Computed values

ordered BeSn0.5Ge0.5SbAs (No. 5); DFT (PBEsol); lowest optical phonon at the zone centre (negative if imaginary) 66.63 cm⁻¹
CuAl2-type Fe2B, at 16 GPa; DFT (r2SCAN); volume 8.6 Å³ per atom [expt.: Fe2B (I4/mcm) at ambient pressure: volume 9.24 Å³/atom (diffraction)]